DFT results

| crystal | space group | case | expt. | functional | remark | result |
|---|---|---|---|---|---|---|
| V2CN | P4/mmm | - | - | PBE | - | lattice parameter a 2.922 angstrom; length of lattice vector c 4.148 angstrom |
| HfZrN2 | P-3m1, No. 164 | neutral N interstitial, 32 atoms per supercell | - | PBEsol | - | density of states N(E) averaged over approximately E_F ± 0.4 eV 0.252 states/eV per atom |
| Zn2PI | P3m1, No. 156 | - | - | PBE | doubtful: it includes the strain energy of another functional's geometry | ΔE_f -0.34 eV/atom |
| (11-20)-oriented CaZn2P2 surface | P-3m1, No. 164 | 6.0 Å thin film | CaZn2P2 (P-3m1): ionisation energy = 5 eV (powder, photoelectron yield spectroscopy) | r2SCAN | - | ionization potential 4.41 eV |
| Sn (tin) | - | (111)-oriented slab, thickness t ≈ 8 Å | - | PBEsol | - | WF 3.72 eV |
| (001)-oriented fcc ruthenium surface | - | 3.7 Å thin film | - | LDA | - | average nearest-neighbor distance 2.471 angstrom; z_max − z_min of the slab's atomic positions 1.616 angstrom; smallest interatomic separation 2.471 angstrom |
| In2AlN3 | Cmc21 | (100) surface, 10.3 Å film | - | PBE | - | average nearest-neighbor distance 1.980 angstrom; z_max − z_min of the slab's atomic positions 8.352 angstrom; smallest interatomic separation 1.889 angstrom |
| NiCu2Al3 | P-3m1 | (10-10) surface, 10.7 Å film | - | optB86b-vdW | - | WF 4.61 eV |